First-principles data

crystal, space group, experiment, method, result
NaCrSe2, R-3m, "saturation moment per atom 0.75 μB (single crystal, in a saturating field, 2 K, SQUID magnetometry)", r2SCAN, μ_0M_s 0.42 T
LaYCo2Si4, Pm, -, r2SCAN, μ_0M_s 0.11 T; spin polarization at E_F 28 %
RhPt9In2, P4/mmm, -, r2SCAN, μ_0M_s 0.16 T; spin polarization at E_F -10 %
SrMn(PO4)2, P-3, -, r2SCAN+U, μ_0M_s 0.25 T
WTeCl9, P-1, -, r2SCAN+U+rVV10, μ_0M_s 0.040 T
AlPuF6, Fm-3m, -, r2SCAN, μ_0M_s 0.42 T
Fe2AlGe, Pm-3m, -, r2SCAN, μ_0M_s 0.21 T; spin polarization at E_F -65 %
La5Pd2Sn, I4/mcm, -, r2SCAN, μ_0M_s 0.037 T; spin polarization at E_F 18 %